Crystal  Space group  Case  Functional  Result  lab value
NiCuGa  Amm2  -  DFT-r2SCAN  unit-cell edge length a 4.047 Å; length of lattice vector b 5.012 Å; unit-cell parameter c 8.264 Å; density 7.607 g/cm^3; average nearest-neighbor distance 2.403 Å  -
Sr$_4$Te$_3$  #166  -  DFT-r2SCAN  unit-cell edge length a 4.674 Å; unit-cell parameter c 46.05 Å; density 4.194 g/cm^3; average nearest-neighbor distance 3.333 Å; shortest bond length from Te to its first coordination sphere 3.328 Å; maximum distance from Te to its first-shell neighbors 3.345 Å  -
SrNi$_2$Si$_2$N  #69  -  DFT-r2SCAN  unit-cell edge length a 5.423 Å; length of lattice vector b 5.425 Å; unit-cell parameter c 11.80 Å; density 5.267 g/cm^3; average nearest-neighbor distance 2.074 Å; mean interatomic distance between nickel and its 4 nearest neighbouring atoms 2.273 Å  -
SnPbGe2  Pmc21  -  DFT-r2SCAN  unit-cell edge length a 4.392 Å; length of lattice vector b 7.619 Å; unit-cell parameter c 7.232 Å; density 6.465 g/cm^3; average nearest-neighbor distance 2.674 Å  -
chalcopyrite MgSiAs2  I-42d  +1.5% biaxial strain in the (001) plane  DFT-HSE06  unit-cell edge length a 6.009 Å; unit-cell parameter c 10.46 Å; density 3.557 g/cm^3; average nearest-neighbor distance 2.432 Å; shortest bond length from Mg to its first coordination sphere 2.641 Å; maximum distance from Mg to its first-shell neighbors 2.641 Å  unstrained MgSiAs2 (I-42d): a = 5.908, c = 10.6 Å
Sc$_3$PtGa$_5$  #189  -  DFT-r2SCAN  unit-cell edge length a 6.646 Å; unit-cell parameter c 4.093 Å; density 7.196 g/cm^3; average nearest-neighbor distance 2.640 Å  -
Te  P3121  at 0.5 GPa  DFT-r2SCAN  unit-cell edge length a 4.519 Å; unit-cell parameter c 5.932 Å; density 6.060 g/cm^3; average nearest-neighbor distance 2.844 Å; shortest bond length from Te to its first coordination sphere 2.844 Å; maximum distance from Te to its first-shell neighbors 2.844 Å  Te (P3121) at ambient pressure: a = 4.456, c = 5.921 Å (diffraction); Te (hexagonal, P3121) at ambient pressure: density = 6.2316 g/cm³ (298 K, X-ray diffraction)
Lu$_2$In  #194  -  DFT-r2SCAN  unit-cell edge length a 5.240 Å; unit-cell parameter c 6.547 Å; density 9.914 g/cm^3; average nearest-neighbor distance 3.108 Å  a = 5.239, c = 6.569 Å (powder)
In2AlBAs4  Amm2  +0.75% biaxial strain in the (001) plane  DFT-r2SCAN  unit-cell edge length a 4.021 Å; length of lattice vector b 8.035 Å; unit-cell parameter c 11.48 Å; density 5.077 g/cm^3; average nearest-neighbor distance 2.338 Å; shortest bond length from B to its first coordination sphere 2.153 Å  -
Ba$_2$CdTeO$_6$  #148  -  DFT-r2SCAN  unit-cell edge length a 5.926 Å; unit-cell parameter c 14.47 Å; density 6.910 g/cm^3; average nearest-neighbor distance 2.148 Å; shortest bond length from Ba to its first coordination sphere 2.847 Å; maximum distance from Ba to its first-shell neighbors 3.088 Å  -
In7As2Sb5  R3m  -1.5% uniaxial strain along [11-20]  DFT-PBEsol  unit-cell edge length a 4.534 Å; unit-cell parameter c 77.72 Å; density 5.687 g/cm^3; average nearest-neighbor distance 2.734 Å; shortest bond length from Sb to its first coordination sphere 2.788 Å; maximum distance from Sb to its first-shell neighbors 2.833 Å  -
SrIrZn2  R3m  -  DFT-r2SCAN  unit-cell edge length a 4.356 Å; unit-cell parameter c 16.15 Å; density 7.705 g/cm^3; average nearest-neighbor distance 2.666 Å; shortest bond length from Sr to its first coordination sphere 3.026 Å; maximum distance from Sr to its first-shell neighbors 3.448 Å  -